Crystal; Symmetry; Case; measured; Functional; Remark; net magnetic moment μ [μB/atom]
rock-salt PuSb; -; biaxially strained by +1.5% in the (001) plane; unstrained PuSb (Fm-3m): saturation moment per atom 0.335 μB (magnetization along the easy [100] axis); PBEsol; -; 2.50
A-Gd₂O₃; -; biaxially strained by +0.8% in the (112̄0) plane; -; r2SCAN; -; 2.80
cubic CdCoMn₂; F4̄3m, cubic; -; -; HSE06; not the ground state; 2.57
hexagonal ScGdO₃; P6₃/mmc, hexagonal; -; -; PBEsol; -; 1.40
PbSrCrSnO6; F-43m; -; -; PBEsol; -; 0.20
orthorhombic Au₂V; Cmcm, orthorhombic; ε_[100] = -1.5%, uniaxial; -; PBEsol; -; 0.00
Y2Nb3FeGe4; C222; on the lattice of Y2TaNb3Ge4; -; PBEsol; -; 0.24
RhNi7; Fm-3m; -; -; HSE06; -; 0.94
hexagonal Co₆BPb₂; P6̄2m, hexagonal; -; -; vdW-DF-cx; -; 0.72
Co2GaGe; Fm-3m; on the lattice of Co2AlGe; -; BEEF-vdW; -; 0.31
rhombohedral TaInCr₂O₆; R3, rhombohedral; -; -; r²SCAN-L; -; 0.20
tetragonal Al₄NiFeRu₂; P4mm, tetragonal; -; -; HSEsol; -; 0.32
tetragonal MnLi₂Cl₄; I4̄2m, tetragonal; spiral magnetic structure, 120° turn angle; -; PBEsol; -; 0.00
trigonal V₂WS₄Se₂; P3m1, trigonal; -; -; r²SCAN+D3(BJ); -; 0.21
trigonal VMo₂Se₂Te₄; P3m1, trigonal; +2% biaxial strain parallel to (0001), zero out-of-plane strain; -; revTPSS; -; 0.12
YMn2B6; Immm; -; -; BLYP; -; 0.19